* Hf2MoN3 (P-3m1): SevenNet-0 (machine-learned potential) formation energy -1.2 eV/atom
* K2ClBr (C2/m), +2.25% shear strain between [100] and [010]: DFT (PBEsol) softest optical mode frequency at q = 0 (negative if unstable) 59.23 cm-1, ⟨ε_∞⟩ 2.506, long-wavelength index of refraction (isotropic average) 1.583
* wurtzite SiC, -1.5% [0001] uniaxial strain: DFT (PBEsol) atomic volume 10 A^3/atom [experiment: unstrained SiC (P63mc): volume 10.34 Å³/atom (diffraction)]
* cubic Co3NiSi8 (Pm-3m), -1% [110] uniaxial strain: r2SCAN meta-GGA density of states N(E) averaged over approximately E_F ± 0.4 eV 0.276 states/eV per atom, E(ε) − E(0) 0.723 meV atom⁻¹, σ (uniaxial, tension positive) -1.962 GPa
* monoclinic NaCu7O4 (C2/m): r2SCAN meta-GGA formation energy -0.6 eV/atom
* orthorhombic Ti5Mo2C3N4 (Imm2): PET-OMAD-S (machine-learned potential) atomic volume 10 A^3/atom
* InP, under biaxial strain of -1.2% in the (001) plane: Vashishta (force field) atomic volume 25 A^3/atom [experiment: unstrained InP (F-43m): volume 25.03 Å³/atom (diffraction)]
* tetragonal LaNi2Si2 (I4/mmm), pressurized to 3 GPa: DFT (PBE) density of states N(E) averaged over approximately E_F ± 0.2 eV 0.761 states/eV per atom
* rhombohedral ordered Mg0.4Zn0.6O (R3m), under biaxial strain of -2.4% in the (0001) plane: rigid-ion Morse (force field) atomic volume 12 A^3/atom
* ordered PbS0.5Se0.5, nanosheet: HSE06@PBE computed band-gap energy 1.7 eV
* monoclinic ordered Bi2S1.5Te1.5 (C2/m): PBE0 computed direct band gap 0.977 eV [experiment: Bi2S1.5Te1.5 (alloy, R-3m): band gap 0.2 eV (ARPES at 10-80 K)]
* CaCdF4 (Cmmm): DFT (PBEsol) atomic volume 15 A^3/atom